crystal; space group; system; functional; calculated electronic band gap [eV]; experiment
Ca4N2ClI; No. 166; -; r²SCANh+SOC; 3.14; -
β-cristobalite silica; No. 122; ε_biax = +1.5% in the (110) plane; evGW@r²SCAN; 10.02; unstrained SiO2 (P3221): optical gap 9.65 eV (low-loss EELS onset)
ordered La2Se2.75S0.25; No. 6; -; HSE06; 1.32; -
AlB4N5; No. 119; ε_biax = -2.25% in the (001) plane; HLE17; 4.25; -
intermetallic Ta2W3Mn; No. 166; lattice fixed to that of Ta2V3Mn; r²SCAN+rVV10; 0.00; -
ruthenium monoboride (RuB); No. 187; ε_biax = +2% in the (10-10) plane; HSE06; 0.00; -
cadmium lead sulfide CdPbS2; No. 160; -; DD-r²SCANH; 2.08; -
intermetallic Li3CeBi2; No. 164; ε_biax = +0.75% in the (10-10) plane; PBEsol; 0.00; -